Simulation summary

Ge4 Sc1 Ti1 (Amm2) was studied in BEEF-vdW (remark: doubtful: it includes the strain energy of another functional's geometry), where its formation energy per atom equals -0.44 eV/atom. Within DFT-PBEsol, a Ge1 O2(001) slab (C2/m) (19.6 Å thick layer) is found to have a calculated band gap E_g of 2.37 eV. Measurements on bulk Ge1 O2 (rutile, P42/mnm) find a band gap of 4.68 eV (10 K, optical absorption). Within DFT-PBEsol, Ba1 Ga1 Pt1 (P4/nmm) is found to have a cell volume per atom of 24.4 Å3/atom. Al1 La1 Nb2 O8 (P2) was studied in TASK (remark: doubtful), where its effective mass of electrons equals 4.41 m0. a Ba2 Ge1 O4(001) slab (I4/mmm) (12.9 Å thick layer) was studied in hybrid DFT (HSE06), where its electron affinity equals 0.64 eV. Ge1 Ni3 Si1 (P-6m2) was studied in DFT-PBEsol, where its elastic constant C33 equals 347.2 GPa, its elastic constant C44 equals 66.21 GPa, its ν_VRH equals 0.333, its polycrystalline P-wave velocity equals 6.140 km s⁻¹, its isotropic aggregate V_S equals 3.073 km s⁻¹ and its Debye temperature derived from elastic moduli equals 446.8 K. Within rev-vdW-DF2, the (100) facet of avogadrite (KBF4) (8.6 Å thick layer) (remark: doubtful: it includes the strain energy of another functional's geometry) is found to have a surface energy per unit area of 0.30 J/m². a N1 Ti2(11-20) slab (P-31m) (10.2 Å thick layer) was studied in HISS, where its density of states within about 0.2 eV of the Fermi energy equals 0.406 states/eV per atom. Within DFT-PBEsol, a Ni4 Sn2 Sr1(101) slab (I4/mcm) (10.9 Å thick layer) is found to have a density of states within about 0.2 eV of the Fermi energy of 0.750 states/eV per atom. ZnCu4NiSe8 (R3m) was studied in DFT (r2SCAN), where its density equals 6.227 g/cc, its average nearest-neighbor distance equals 2.358 Å, its unit cell dimension a equals 7.279 Å, its c lattice constant equals 17.61 Å, its average distance d_avg from Zn to the 4 nearest atoms equals 2.550 Å and its average distance d_avg from Cu to the 4 nearest atoms equals 2.444 Å. Iridium-site cobalt in Cu1 Ge2 Ir1 La1 (I-4m2) (1 in every 5 substituted) was studied in AM05 (remark: doubtful: it includes the strain energy of another functional's geometry), where its energy of substitution equals 0.35 eV. A neutral iridium antisite on the titanium site in Ir1 Ti2 (I4/mmm) (Ir-rich environment, 27 atoms per supercell) was studied in MS-PBEl (remark: doubtful: it includes the strain energy of another functional's geometry), where its energy of formation equals -0.56 eV.